Calculated properties

[r²SCAN] Nb3Ti3Ge2Si in P-62m (remark: doubtful): bulk resistivity at room temperature = 121.6 μΩ·cm
[PBEsol] ZnAu2Sr in R-3m, on the lattice of SrRh2Zn: bulk resistivity at room temperature = 11.3 μΩ·cm
[PBEsol] La2BCl in R-3m (remark: doubtful): bulk resistivity at room temperature = 219.2 μΩ·cm
[r²SCAN] Ga2CuLaCd in I-4m2: bulk resistivity at room temperature = 15.6 μΩ·cm
[PBEsol] AlZr4AsN2 in P-6m2, on the lattice of Ti4AlAsN2: bulk resistivity at room temperature = 22.8 μΩ·cm
[r²SCAN] Zr2CN in Pmmn, on the lattice of Nb2CN: bulk resistivity at room temperature = 8.0 μΩ·cm
[PBEsol] Zr3Ag in Pm-3n, on the lattice of Zr3Zn: bulk resistivity at room temperature = 53.9 μΩ·cm
[r²SCAN] Cd2AgZr in P4/mmm (remark: doubtful): bulk resistivity at room temperature = 36.6 μΩ·cm
[PBEsol] Zr2HfN2 in Immm: bulk resistivity at room temperature = 29.9 μΩ·cm
[PBEsol] Al4Zn3Ba in P4/mmm, on the lattice of CaZn3Al4: bulk resistivity at room temperature = 10.1 μΩ·cm
[r²SCAN] MoZr2Ta2P5 in P-6m2: bulk resistivity at room temperature = 83.4 μΩ·cm
[r²SCAN] MgY3O in Pmmm: bulk resistivity at room temperature = 38.7 μΩ·cm
[r²SCAN] ZnIrY in Cmcm: bulk resistivity at room temperature = 30.3 μΩ·cm
[r²SCAN] Ti3C2Ge in P63/mmc: bulk resistivity at room temperature = 16.9 μΩ·cm; vs observed: resistivity 28 μΩ cm (MAX phase, 300 K, residual resistivity ratio 5.6)
[r²SCAN] Cr3Si-type Nb3Sb, +2.4% biaxial strain in the (110) plane, other dimensions held: bulk resistivity at room temperature = 88.4 μΩ·cm; vs observed: unstrained Nb3Sb (Pm-3n): resistivity 70 μΩ cm (single crystal, 295 K, spot-welded leads)
[PBEsol] CuMoTi in P4/nmm, +1.5% biaxial strain in the (100) plane: bulk resistivity at room temperature = 13.0 μΩ·cm
[PBEsol] WTa3 in Fm-3m, on the lattice of V3W: bulk resistivity at room temperature = 4.0 μΩ·cm
[PBEsol] BaCuGe3 in I4mm: bulk resistivity at room temperature = 13.3 μΩ·cm
[r²SCAN] GaZnTiTa in I-4m2: bulk resistivity at room temperature = 22.5 μΩ·cm
[PBEsol] C15 Co2Zr in Fd-3m, -1.6% uniaxial strain along [001]: bulk resistivity at room temperature = 42.2 μΩ·cm
[r²SCAN] W5Ti3 in C2: bulk resistivity at room temperature = 21.5 μΩ·cm
[PBEsol] PtIr2Sc4 in R-3m: bulk resistivity at room temperature = 14.5 μΩ·cm
[PBEsol] Cu6Mg2C in Fm-3m: bulk resistivity at room temperature = 23.3 μΩ·cm
[PBEsol] CoPdO2 delafossite, +0.5% uniaxial strain along [0001]: bulk resistivity at room temperature = 4.5 μΩ·cm; vs observed: unstrained CoPdO2 (delafossite, R-3m): resistivity 2 μΩ cm (in the basal plane, 298 K)